First-principles data

* CaU₃Sb₂Te₃ (No. 193): r²SCAN+rVV10 mean atomic volume 28.3 Å³/atom
* Na₃Cr(PO₄)₂ (No. 12): r2SCAN meta-GGA magnetization M 0.00 μ_B/atom [lab value: Na3Cr(PO4)2 (C2/c): saturation moment per atom 0.2071 μB (powder, in a saturating field, 1.6 K, pulsed-field magnetisation scaled to SQUID data)]
* Na₄CaO₃ (No. 2): r2SCAN meta-GGA formation energy per atom -1.74 eV atom⁻¹
* B2 HoMg: r2SCAN meta-GGA (remark: 4f levels left out) calculated Eg after H filling 0.00 eV
* LuBi(BO₃)₂ (No. 11): r2SCAN meta-GGA mass per unit volume 7.20 g/cc, energy relative to the most stable decomposition products 60 meV atom⁻¹, E_coh 6.20 eV atom⁻¹
* BaPbV₂O₆ (No. 107): r²SCAN+U magnetization M 0.00 μ_B/atom
* Bi₂Ge₃Te₆ (No. 160): r²SCAN+D4 mass per unit volume 6.82 g/cc, electronic DOS g(EF) 0.09 per eV per atom [lab value: density 7.15 g/cm³ (directly measured density)]
* HfTiN2Cl2 (P21/m), gap: HSE06, wavelength: 450, thickness: 500: r²SCAN+rVV10 with independent particles and HSE06's gap, at long wavelengths index of refraction n(λ → ∞) at the independent-particle level 2.38, static birefringence Δn (IPA) 0.391
* La₂NiCoO₆ (No. 2): r²SCAN+U mean atomic volume 11.7 Å³/atom
* ThNiPt₂ (No. 62): r2SCAN meta-GGA mass per unit volume 15.77 g/cc, energy relative to the most stable decomposition products 49 meV atom⁻¹, E_coh 6.44 eV atom⁻¹, electronic DOS g(EF) 0.53 per eV per atom
* Ca₃PbHfO₆ (No. 167): r2SCAN meta-GGA mass per unit volume 6.36 g/cc, energy relative to the most stable decomposition products 219 meV atom⁻¹, E_coh 5.79 eV atom⁻¹
* Li2AuP (Cmcm): HSE06 hybrid DFT calculated band gap 0.00 eV
* SrCa2MoO6 (R3): HSE06 hybrid DFT calculated band gap 4.06 eV
* LiNiGe (No. 62): r2SCAN meta-GGA formation energy per atom -0.37 eV atom⁻¹
* K₂Li₄Te₃ (No. 139): r2SCAN meta-GGA ε∞ (r2SCAN) 4.25
* Na3Fe4As4 (P4mm): r2SCAN meta-GGA magnetization M 0.00 μ_B/atom
* Ti₄NH₃ (No. 221): DFT (PBE) mass per unit volume 4.67 g/cc, energy relative to the most stable decomposition products 46 meV atom⁻¹, E_coh 4.88 eV atom⁻¹, electronic DOS g(EF) 0.86 per eV per atom
* AuUTe (No. 129): DFT (PBE) calculated band gap 0.00 eV
* CuAl₂PN₄ (No. 121): r2SCAN meta-GGA mass per unit volume 4.26 g/cc, E_coh 5.21 eV atom⁻¹
* TlNb₆S₈ (No. 174): derived from the RPA on formation and cohesion (on PBEsol's orbitals) ΔEf per S atom (RPA) -2.25 eV
* Bi₂TcO₅ (No. 15): HSE06 hybrid DFT calculated band gap 2.16 eV
* BaOs₂Ge₂ (No. 139): DFT (PBE) formation energy per atom -0.14 eV atom⁻¹
* Cu₂Be (No. 189), no spin: r2SCAN meta-GGA mass per unit volume 7.37 g/cc, E_coh 3.92 eV atom⁻¹, electronic DOS g(EF) 0.22 per eV per atom
* SrCoCl4 (I41/a): r²SCAN+U+rVV10 formation energy per atom -1.94 eV atom⁻¹